Calculated properties

1. Pb₂TeO₅ [C2/m]: r²SCAN enthalpy of formation -1.18 eV/atom
2. MgCd2ZnS4 [Pm]: GGA-PBEsol enthalpy of formation -0.87 eV/atom
3. TaV3C4 [P-6m2]: revPBE (remark: doubtful: it includes the strain energy of another functional's geometry) enthalpy of formation -0.40 eV/atom
4. Co₃RuGeSi₃ [R3]: SevenNet-l3i5 (machine-learned potential) enthalpy of formation -0.51 eV/atom
5. SrCaGaSbO₆ [I4̄]: r²SCAN enthalpy of formation -2.51 eV/atom
6. ordered Hf₀.₅Ti₀.₅O₂ [P4̄m2]: LDA enthalpy of formation -3.52 eV/atom; vs observed: HfTiO4 (orthorhombic alpha-PbO2 type, disordered, Pbcn): formation enthalpy -2034 kJ/mol (powder, 298 K, oxide-melt solution calorimetry with tabulated oxide enthalpies)
7. ordered In₀.₈₇₅Al₀.₁₂₅As [Pmm2]: WC enthalpy of formation -0.24 eV/atom
8. NbWC₂ [Pmm2]: MACE-MPA-0 (machine-learned potential) enthalpy of formation -0.17 eV/atom
9. MoZrN₂ [P6̄m2]: GGA-PBEsol enthalpy of formation -1.06 eV/atom
10. NiMn [P6̄m2]: r2SCAN+rVV10 (remark: not the ground state; doubtful) enthalpy of formation 0.33 eV/atom
11. MgCdZn₂O₄ [P3m1], P3m1 chemical order, 30% hetero-pairs: RPBE (remark: doubtful: it includes the strain energy of another functional's geometry) enthalpy of formation -1.46 eV/atom
12. SnPdTe₂S₂ [P2/m]: WC (remark: doubtful: it includes the strain energy of another functional's geometry) enthalpy of formation -0.23 eV/atom
13. Ag₂YInTe₄ [I4̄]: LDA enthalpy of formation -0.41 eV/atom
14. CuScCr2Se6 [R3]: SevenNet-0 (machine-learned potential) enthalpy of formation -0.70 eV/atom
15. ZrSi₂C₂Sn [P3m1]: GGA-PBEsol enthalpy of formation 0.29 eV/atom
16. MnZnSe₂ [P3̄m1]: r²SCAN (remark: doubtful: it includes the strain energy of another functional's geometry) enthalpy of formation -0.70 eV/atom